GW (G0W0@r2SCAN) predicts that Pt substituting for Ge in α-quartz GeO2 in P3121 (1 in 9) has a theoretical widest gap in the density of states around E_F of 2.861 eV and a theoretical E_gap (HOMO-LUMO) of 2.861 eV. Experimentally, undoped GeO2 (hexagonal, quartz type, P3121) has a band gap of 6.6 eV.
PBEsol0 gives a Ge atom occupying an O lattice site (site 2 of 3) in θ-alumina in C2/m, monoclinic (1 of 36 replaced) a theoretical widest gap in the density of states around E_F of 2.421 eV, a theoretical E_gap (HOMO-LUMO) of 2.326 eV, a net μ_spin per cell of 2 Bohr magnetons and a largest local spin magnetic moment μ_spin of 0.544 Bohr magnetons. Experimentally, undoped Al2O3 (θ, C2/m) has a band gap of 7.4 eV.
DD-PBE0 gives a neutral O vacancy (site 8 of 8) in LuAlNb₂O₈ in P1, triclinic (36-atom supercell) a theoretical widest gap in the density of states around E_F of 3.017 eV and a theoretical E_gap (HOMO-LUMO) of 2.602 eV.
hybrid DFT (HSE06) predicts that a Rh atom occupying a Zn lattice site (site 3 of 3) in Zn₃Mo₂O₉ in P2₁/m, monoclinic (1 of 6 replaced) has a theoretical widest gap in the density of states around E_F of 3.049 eV, a theoretical E_gap (HOMO-LUMO) of 3.049 eV, a net μ_spin per cell of 1 Bohr magnetons and a largest local spin magnetic moment μ_spin of 0.706 Bohr magnetons.
GW (G0W0@r2SCAN) predicts that potassium hydrosulfide (KHS) in Pmc2₁, orthorhombic has a theoretical widest gap in the density of states around E_F of 5.713 eV and a theoretical E_gap (HOMO-LUMO) of 5.713 eV.
mBEEF predicts that Ba₂MnS₃ in Pnma, orthorhombic (remark: not the ground state) has a theoretical widest gap in the density of states around E_F of 2.079 eV and a theoretical E_gap (HOMO-LUMO) of 2.079 eV.
r2SCAN+rVV10 gives a S atom occupying a Cl lattice site (site 2 of 2) in Fr₂AsCl₅ in I4mm, tetragonal (1 of 20 replaced) a theoretical widest gap in the density of states around E_F of 2.345 eV and a theoretical E_gap (HOMO-LUMO) of 0.747 eV.
hybrid DFT (HSE06) predicts that tetragonal rutile tin dioxide has a theoretical widest gap in the density of states around E_F of 2.930 eV and a theoretical E_gap (HOMO-LUMO) of 2.930 eV. Experimentally, SnO2 (P42/mnm) has a band gap of 3.6 eV (300 K, optical).
hybrid DFT (HSE06) predicts that Cs₃Cl₂Br in P-3m1, trigonal has a theoretical widest gap in the density of states around E_F of 5.683 eV and a theoretical E_gap (HOMO-LUMO) of 5.683 eV.
DFT (LDA) predicts that a neutral Cd vacancy (site 4 of 5) in Cd₅ZnS₃Se₃ in Cm, monoclinic (24-atom supercell) (remark: doubtful: the moment doesn't fit the electron count, so bands are partly filled on this k-mesh) has a theoretical widest gap in the density of states around E_F of 0.831 eV and a theoretical E_gap (HOMO-LUMO) of 0.000 eV.
hybrid DFT (HSE06) predicts that an In atom occupying a Fe lattice site in Li₂FeBr₄ in Cmmm, orthorhombic (1 of 4 replaced) (remark: doubtful) has a theoretical widest gap in the density of states around E_F of 2.253 eV.
hybrid DFT (HSE06) predicts that a neutral F vacancy (site 1 of 4) in barium tetrafluorobromate (BaBr₂F₈) in I-4, tetragonal (44-atom supercell) (remark: doubtful) has a theoretical widest gap in the density of states around E_F of 2.762 eV.
hybrid DFT (HSE06) predicts that a Br atom occupying an I lattice site in SrHOI in C2/m, monoclinic (25% Br-doped) has a theoretical widest gap in the density of states around E_F of 4.975 eV and a theoretical E_gap (HOMO-LUMO) of 4.975 eV.
DFT (r2SCAN) predicts that a neutral P vacancy (site 1 of 2) in barium cadmium pyrophosphate (BaCdP₂O₇) in P-1, triclinic (44-atom supercell) has a theoretical widest gap in the density of states around E_F of 1.819 eV and a theoretical E_gap (HOMO-LUMO) of 1.819 eV.
DFT (r2SCAN) predicts that a Cu atom occupying a Cd lattice site (site 4 of 4) in Cd₄ZnS₄Te in R3m, rhombohedral (1 of 16 replaced) (remark: doubtful: the moment doesn't fit the electron count, so bands are partly filled on this k-mesh) has a theoretical widest gap in the density of states around E_F of 0.558 eV and a theoretical E_gap (HOMO-LUMO) of 0.000 eV.
HSE06+D3(BJ) predicts that Zr₃Ti₂S₁₀ in P-1, triclinic has a theoretical widest gap in the density of states around E_F of 1.229 eV and a theoretical E_gap (HOMO-LUMO) of 1.229 eV.